crystal, symmetry, case, method, remark, highest-frequency Γ mode without LO–TO splitting [cm^-1], experiment
α-zinc diphosphide, -, (001) plane strained biaxially by +3%, r²SCAN, without LO-TO splitting, 466, -
quartz-type germanium dioxide, -, (0001) plane strained biaxially by -3%, HSE06, without LO-TO splitting, 966, unstrained GeO2 (P3121): highest zone-centre phonon = 960 cm⁻¹ (Raman)
Pd4Ni, I4/mmm, -, r²SCAN, without LO-TO splitting, 239, -
Rb2CsTeH, P4/mmm, -, PET-OMat-S (machine-learned potential), without LO-TO splitting, 629, -
Rb2K3AuO2Te, Pmm2, -, r²SCAN, without LO-TO splitting, 593, -
K4InI3Br2, C2/m, -, PBEsol, without LO-TO splitting, 127, -
BaZnCd3, I4mm, -, HSE06, without LO-TO splitting, 127, -
TiCuZnAl, Pmmm, -, PET-OMat-S (machine-learned potential), without LO-TO splitting, 346, -